Simulation summary

Calculations on BaCuO3 in Pm-3m, cubic with r²SCAN+rVV10 yield a volume of 12.2 Å³ per atom.
With HSE06, we obtain for MgTi5As2O16 in Cmmm, orthorhombic a computed electronic band gap of 3.29 eV.
With r2SCAN, we obtain for rutile-type osmium(IV) oxide a lowest of the three principal plasma energies of 3.20 eV, a flat-surface solar absorptance of 39 % and a luminous transmittance in daylight (200 nm film) of 0.0 %.
With Boltzmann equation in PET-MAD, on a structure that the potential relaxed and DFT didn't, we obtain for NaAg2SbO4 in P2/c (temperature: 300) an off-diagonal share of the lattice thermal conductivity at 300 K in an MLIP-based BTE calculation of 24 %, a four-phonon scattering fraction for heat-carrying phonons at 300 K (BTE, MLIP) of 12 % and a phonon MFP at 50% of cumulative κ_L at 300 K from the Boltzmann transport equation with an MLIP of 1.8 nm.
Calculations on MgMoTeO6 (magnesium tellurite molybdate) in P2_12_12, orthorhombic with r²SCAN+rVV10 yield a computed electronic band gap of 3.32 eV.
Calculations on PaON in P4/nmm with r²SCAN+rVV10 yield a volume of 13.1 Å³ per atom.
With r2SCAN, we obtain for CaTh2CN2 in P-3m1 a volume of 17.8 Å³ per atom.
With HSE06+D3, we obtain for SnS (stannous sulfide) in C2/m, monoclinic a computed minimum direct band gap of 1.33 eV, a mass density of 5.45 g cm⁻³ and an energy relative to competing phases of 14 meV atom⁻¹. In experiments on SnS (Pnma), the density is 5.08 g/cm³ (288 to 298 K). In experiments on SnS (orthorhombic, Pnma), the smallest direct gap is 1.3 eV (approximate).
With HSE06, we obtain for K2AgCoF6 in R-3 a computed minimum direct band gap of 4.02 eV.
Calculations on LaLuBiO2 in P4/mmm, tetragonal with r²SCAN+rVV10 yield a magnetization M of 0.00 μ_B/atom.
Calculations on NaSnBr3 (sodium tin tribromide) in R3c, rhombohedral with r²SCAN+rVV10 yield an electron Fröhlich coupling constant α of 5.16, a large-polaron binding energy E_p (electrons) of 106.0 meV, a dimensionless Fröhlich parameter α (holes) of 4.42, a binding energy of the large hole polaron of 89.6 meV, a mode-averaged longitudinal polar-optical phonon energy of 19 meV and a static dielectric constant used in the polaron calculation of 21.1.
Calculations on rhombohedral GeSe in R3m with r²SCAN+rVV10 yield a formation energy from the elements of -0.19 eV/atom. In the lab, GeSe (Pnma) shows a formation enthalpy of -50.3 kJ/mol, or -0.26066 eV/atom (298.15 K).
Calculations on BeGeN2 in Pmc2_1, orthorhombic with an optimally tuned hybrid with spin-orbit coupling yield a computed electronic band gap of 5.40 eV. Experiment gives BeGeN2 (Pmc21) a band gap of 4.9 eV (powder, diffuse reflectance).
With r2SCAN, we obtain for AgC2O2 in C2/m, monoclinic a formation energy from the elements of -0.38 eV/atom.
Calculations on LaOI (lanthanum oxide iodide) in P4/nmm, tetragonal with r²SCAN+D4 (remark: without LO-TO splitting) yield a highest optical phonon frequency at Γ of 463 cm^-1.
Calculations on Na2LiICl4 in C2/m, monoclinic with r²SCAN+rVV10 yield a magnetization M of 0.00 μ_B/atom.